Simulation summary

## YGaAl2N4 (space group Cm)
PET-OMat-S (machine-learned potential) results
energy of formation: -1.07 eV/atom

## Hg1 Ni3 O4 (space group Pm-3n)
DFT-PBEsol results
remark: doubtful: it includes the strain energy of another functional's geometry
energy of formation: -0.60 eV/atom

## Al1 As5 In4 P1 Ti1 (space group Cm)
PET-OMat-S (machine-learned potential) results
energy of formation: -0.26 eV/atom

## O6 Pb2 Sn1 Ti1 (space group P4/mmm)
DFT (LDA) results
energy of formation: -2.26 eV/atom

## NbWMo2S8 (space group Pmm2)
r2SCAN+rVV10 results
remark: doubtful: it includes the strain energy of another functional's geometry
energy of formation: -1.07 eV/atom

## Ag1 Cu4 In1 (space group P-6m2)
TPSS results
remark: doubtful: it includes the strain energy of another functional's geometry
energy of formation: 0.13 eV/atom

## Ca1 Mg1 S2 (space group Imma)
DFT (LDA) results
remark: doubtful: it includes the strain energy of another functional's geometry
energy of formation: -2.02 eV/atom

## ordered Ba<sub>0.5</sub>Ca<sub>0.5</sub>TiO<sub>3</sub> (space group Amm2)
SCAN results
remark: doubtful: it includes the strain energy of another functional's geometry
energy of formation: -3.46 eV/atom

## Au1 In1 Sb2 (space group P3m1)
r2SCAN+rVV10 results
energy of formation: 0.07 eV/atom

## Al1 Cu2 O4 Sc1 (space group C2/m)
DFT-r2SCAN results
remark: doubtful: it includes the strain energy of another functional's geometry
energy of formation: -2.42 eV/atom

## Al1 Rh1 (space group R-3m)
DFT-PBEsol results
energy of formation: -0.71 eV/atom
experiment: Al1 Rh1 (Pm-3m): formation enthalpy = -1.102 eV/atom (powder, direct synthesis calorimetry)

## InGaNAs (space group P3m1)
PET-MAD-S 1.6+D3(BJ) (machine-learned potential) results
energy of formation: -0.17 eV/atom